Calculated properties

hexagonal Hf₂BiS (P6̄m2, #187) by DFT-r2SCAN -> cell volume per atom 20.6 Å3/atom
Pb2Sn (P-3m1) by DFT-r2SCAN -> cell volume per atom 30.1 Å3/atom
tetragonal TiAl₂Si (I4/mmm, #139) by DFT-PBEsol -> cell volume per atom 14.7 Å3/atom
tetragonal Sc₂CoIn (P4/mmm, #123) by DFT-r2SCAN -> cell volume per atom 19.1 Å3/atom
tetragonal LaAu₂Si₂ (I4/mmm, #139) by DFT-r2SCAN -> cell volume per atom 20.1 Å3/atom; vs measured: volume = 19.15 Å³/atom (diffraction)
orthorhombic LiMg₂In₂ (Cmcm, #63) by DFT-PBEsol -> cell volume per atom 21.2 Å3/atom
orthorhombic ZnAu₂Br₃Cl (Ima2, #46) by r2SCAN+rVV10 -> cell volume per atom 27.8 Å3/atom
TaCuB4 (P6/mmm) by DFT-r2SCAN -> cell volume per atom 9.1 Å3/atom